bowieite (rhodium(III) sulfide), with r2SCAN cell and atomic positions by HISS => theoretical band gap Eg 1.59 eV [observed: band gap 0.8 eV (300 K, thermal activation)]
FeB-type lanthanum monosilicide by DFT-PBEsol => average volume per atom 24.8 Å³ per atom [observed: volume 25.16 Å³/atom (diffraction)]